{"formula": "Hf3N2O3", "sg": "#63", "case": "pressure: 4 GPa", "xc": "PBE", "volume per atom [Å³ per atom]": 13.8}
{"formula": "bismuth telluride", "sg": "#166", "xc": "PET-OMAD-S+D3(BJ) (machine-learned potential)", "volume per atom [Å³ per atom]": 31.5, "lab value": "volume 33.87 Å³/atom (diffraction)"}
{"formula": "ordered Zr0.25Ti0.75O2", "sg": "#8", "case": "-3% (100) biaxial strain", "xc": "PBE", "E_strain [meV atom⁻¹]": 20.36, "mean biaxial stress (tension positive) [GPa]": -8.389}
{"formula": "CoPtNi6", "sg": "#225", "xc": "PET-OMat-S (machine-learned potential)", "volume per atom [Å³ per atom]": 11.5}
{"formula": "ordered Hf0.5Ti0.5AsBr", "case": "nanosheet, biaxial strain ε∥ = +4%", "xc": "LAK", "calculated bandgap [eV]": 1.79}
{"formula": "Ni2AuIn3", "sg": "#66", "xc": "PBE", "DOS within ~0.4 eV of EF [states/eV per atom]": 0.445}
{"formula": "palladium ditelluride", "sg": "#164", "xc": "MACE-MPA-0 (machine-learned potential)", "minimum optical phonon frequency ω_min at the Γ point (imaginary modes negative) [cm^-1]": 63.96}
{"formula": "LuScO2Cl2", "sg": "#99", "xc": "PBE+D3(BJ)", "formation energy per atom [eV/atom]": -3.09}